compound & space group & system & functional & remark & result & experiment \\
\hline
TiCu7Al5 & C2 & Si substituting for Al (next to 6 Cu), 1 in 10 & r²SCAN & - & lattice constant a 9.651 Å; lattice constant b 8.441 Å; lattice constant c 4.856 Å; mean distance from the doped site to its 6 nearest neighbours 2.423 Å; change in volume per atom -0.764 % & - \\
(100)-oriented V₅Mo₇ surface & No. 12 & 6.5 Å slab & PBEsol+DMFT & - & largest lasting moment of a d shell in the paramagnet 0.478 μB; largest instantaneous moment of a d shell 2.012 μB; mass enhancement of the quasiparticles 1.299 & - \\
ordered InAs₀.₅Sb₀.₅ & No. 6 & Sn replacing Sb (SnSb) (site 3 of 3), site fraction 1/6 & r²SCAN & - & substitution energy 0.95 eV & - \\
W₂FeB₂ & No. 127 & C replacing B (CB), site fraction 1/12 & TM & doubtful: it includes the strain energy of another functional's geometry & substitution energy 2.09 eV & - \\
Zr2Co2Al & P4/mbm & - & PBEsol & - & formation energy -0.45 eV per atom & - \\
CaY2O4 & Fd-3m & - & PBEsol & - & volume 15.5 Å³ per atom & - \\
Ta₂RuAl₃ & No. 194 & - & SevenNet-0 (machine-learned potential) & without LO-TO splitting & highest zone-center phonon 475 cm⁻¹ & - \\
InGa₂AlAs₄ & No. 121 & Sb replacing As (SbAs), site fraction 1/16 & r²SCAN & - & lattice constant a 5.811 Å; lattice constant c 11.60 Å; mean distance from the doped site to its 4 nearest neighbours 2.640 Å; change in volume per atom 1.539 % & - \\
In₅GaAs₅Sb & No. 8 & neutral As vacancy (VAs) (site 5 of 5), 36-site supercell, all Δμ = 0 relative to the elemental phases & r²SCAN & doubtful & formation energy 2.75 eV & - \\
enargite-type copper selenophosphate & - & - & r²SCAN & - & calculated widest gap near the Fermi level 0.339 eV; calculated gap between filled and empty levels 0.339 eV & band gap = 1.4 eV (powder, 295 K, diffuse reflectance) \\
ordered Ta₀.₅Nb₀.₅C & No. 187 & - & PBEsol & doubtful: the k-mesh, or the interpolation on it, may be too coarse & density of states within about 0.4 eV of the Fermi level 0.386 states/eV per atom & - \\
TiO2-II & Pbcn & (110) surface, 7.0 Å film & PBEsol & - & calculated smallest direct gap 2.988 eV & bulk TiO2 (anatase, I41/amd): smallest direct gap = 3.98 eV (experiment quoted from earlier work) \\
TaZn2 & P63/mmc & - & r2SCAN+SOC & - & density of states within about 0.4 eV of the Fermi level 0.541 states/eV per atom & - \\
BaFe₂P₂O₈ & No. 148 & - & LDA+U & - & largest spin moment on one atom 3.800 μB & ordered moment = 5 μB (for Fe, powder neutron diffraction) \\
hexagonal copper(I) phosphide & - & - & TASK & - & density of states within about 0.4 eV of the Fermi level 0.110 states/eV per atom & - \\
6H-zinc sulfide & - & Ti replacing Zn (TiZn) (site 1 of 3), site fraction 1/18 & HSE06 & - & calculated gap between filled and empty levels 1.617 eV; net spin moment of the cell 2 μB; largest spin moment on one atom 1.575 μB & - \\
Ga3Al2P4Sb & R3m & (11-20) surface, 3.9 Å film & HSE06 & - & mean distance to the nearest neighbour 2.322 Å; distance between the film's outermost nuclei 3.109 Å; shortest distance between two atoms 2.281 Å & - \\
RbNa2H3 & Immm & - & HSE06 & - & lattice constant a 3.884 Å; lattice constant b 4.766 Å; lattice constant c 12.00 Å; density 2.010 g/cm³; mean distance to the nearest neighbour 2.422 Å; shortest distance between two atoms 2.268 Å & - \\
(100)-oriented Li₅CuO₄ surface & No. 2 & 6.6 Å slab & HISS & - & calculated smallest direct gap 3.682 eV & - \\
Ta₂WS₅Se & No. 8 & freestanding sheet, thickness 1 layer & LDA & doubtful & work function 6.13 eV & - \\
MgY₂HfO₆ & No. 146 & - & r²SCAN & - & lattice constant a 5.545 Å; lattice constant c 14.30 Å & - \\
(101̄0)-oriented Nb₆C₅N surface & No. 162 & 13.8 Å slab & PET-OMat-S (machine-learned potential) & - & surface energy 3.04 J/m² & - \\
La₄Pd₂Ag₅ & No. 10 & - & MACE-MPA-0 (machine-learned potential) & - & lowest optical phonon at the zone centre (negative if imaginary) 45.18 cm⁻¹ & - \\
hR24-WB3 & R-3m & V substituting for W, 12.5% V & r²SCAN & - & density of states within about 0.4 eV of the Fermi level 0.092 states/eV per atom & - \\
TaTi₇N₄ & No. 71 & near configuration & r2SCAN+SOC & - & density of states within about 0.4 eV of the Fermi level 0.459 states/eV per atom & - \\
(010)-oriented MgSn₅Te₆ surface & No. 12 & 6.6 Å slab & r²SCAN & - & calculated band gap 0.00 eV & - \\
(010)-oriented ScZnSn surface & No. 62 & 4.3 Å slab & r2SCAN+SOC & - & work function 4.31 eV & - \\
ZrNbTe₄ & No. 12 & neutral Zr-on-Nb antisite defect (ZrNb), 36-site supercell, all Δμ = 0 relative to the elemental phases & rev-vdW-DF2 & doubtful: it includes the strain energy of another functional's geometry & formation energy -1.60 eV & - \\
(001)-oriented FePSe surface & No. 14 & 7.9 Å slab & HISS & - & work function 5.00 eV & - \\
LaPt₄Zn & No. 65 & Mg replacing Zn (MgZn), site fraction 1/6 & HSE06 & doubtful: it includes the strain energy of another functional's geometry & substitution energy -0.31 eV & - \\
BaScAgS₂Se & No. 63 & Cd replacing Ag (CdAg), site fraction 1/6 & r2SCAN+rVV10 & doubtful & substitution energy 0.43 eV & - \\
Ca₃Mg₂Au₃ & No. 193 & neutral Au-on-Mg antisite defect (AuMg), 32-site supercell, all Δμ = 0 relative to the elemental phases & r2SCAN+SOC & doubtful: it includes the strain energy of another functional's geometry & formation energy -0.17 eV & - \\